formula & space group & system & functional & remark & average volume per atom [Å³ per atom] & experiment \\
\hline
orthorhombic Mg₃HfTi₂Ir₃Ga₃ & Imm2 & - & DFT (r2SCAN) & - & 15.3 & - \\
tetragonal Eu₁₀MgCd & I4/mmm & - & MACE-MPA-0 (machine-learned potential) & - & 39.4 & - \\
C15 ZrNi₂ & - & - & DFT (PBEsol) & - & 13.5 & volume 13.84 Å³/atom (diffraction) \\
trigonal NaCu₃Se₂ & P3̄m1 & - & DFT (LDA) & doubtful: it relaxed to a cell whose proportions differ from the given one's by over 8% & 20.1 & - \\
Ta3ZrVN5 & P3m1 & - & r²SCAN-L & - & 10.7 & - \\
rhombohedral LiBrF₆ & R3̄m & - & DFT (PBEsol) & doubtful: two programs disagree under PBEsol & 16.9 & - \\
InAl3P2Sb2 & Cm & -2% biaxial strain in the (001) plane & DFT (PBEsol) & - & 25.0 & - \\
monoclinic Mg₂Sc₂MoWO₈ & C2/m & under uniaxial strain of -1.5% in the [010] direction & hybrid DFT (HSE06) & not the ground state & 11.6 & - \\
monoclinic Sc₂C₃N₆ & C2/m & - & DFT (PBEsol) & - & 10.7 & - \\
Pb3CdSe2Te2 & R-3m & - & rev-vdW-DF2 & - & 31.2 & - \\
SrGeSe2 & Cm & - & PET-OMAD-S (machine-learned potential) & - & 27.1 & - \\
tetragonal MgSnHg₂S₄ & I4̄2m & - & DFT (PBEsol) & - & 26.3 & - \\
monoclinic Ti₂SiGe & P2/m & - & DFT (r2SCAN) & - & 15.2 & - \\
monoclinic PtSBr₂ & P2₁/m & - & r²SCAN+rVV10 & - & 24.8 & - \\
β-TeO₃ & - & biaxial ε∥ = +1.6%, (101̄0) plane & PET-MAD-S 1.6 (machine-learned potential) & - & 11.8 & unstrained TeO3 (R-3c): volume 11.35 Å³/atom (diffraction) \\
Cs2SrMg2S4 & C2/m & - & WC & - & 28.9 & - \\
tetragonal Mg₄RhAg & P4/mmm & - & DFT (LDA) & - & 17.1 & - \\
RhNiCu2 & Pmm2 & - & DFT (r2SCAN) & - & 12.0 & - \\
orthorhombic PtIrNi₂Al₄ & Pmm2 & - & MS2 & - & 12.8 & - \\
monoclinic Sr₃Ag₂PdZn₃Ga₃ & Cm & - & vdW-DF2 & - & 26.1 & - \\
rhombohedral Ga₇Sb₅As₂ & R3m & P = 2 GPa & hybrid DFT (HSE06) & - & 26.3 & - \\
tetragonal MgCd₄S₅ & I4̄m2 & - & DFT (PBEsol) & - & 24.3 & - \\
tetragonal Ti₃Pd & I4/mmm & - & DFT (PBEsol) & - & 15.8 & - \\
Sc2TeS & R-3m & - & DFT (r2SCAN) & - & 21.3 & - \\